Computed values

We ran DFT (PBE) on orthorhombic TiVCo<sub>2</sub> [Pmm2] and found that its maximum first-shell bond length around titanium is 3.204 Å.

When CdHgSTe [Pmm2] (-0.5% biaxial strain in the (001) plane) is calculated with Stillinger-Weber (force field), the mean atomic volume is 28.9 Å3/atom.

We ran DFT (PBEsol) on trigonal NbSiC<sub>2</sub> [P3m1] and found that its directionally averaged resistivity–mean free path product is 10.22 10⁻¹⁶ Ω m², its ρλ figure of merit for basal-plane transport is 12.12 10⁻¹⁶ Ω m², its ρλ along the c-axis is 7.776 10⁻¹⁶ Ω m², its Poisson's ratio ν<sub>H</sub> in the Hill approximation is 0.308, its polycrystalline longitudinal sound velocity is 7.994 km s⁻¹ and its v<sub>t</sub> (polycrystal) is 4.207 km s⁻¹.

When hexagonal CuSn [P6/mmm] ((0001) plane strained biaxially by +2.4%) is calculated with r2SCAN+rVV10, the mean atomic volume is 19.1 Å3/atom. In experiments on unstrained CuSn (P63/mmc), the volume is 19.33 Å³/atom (diffraction).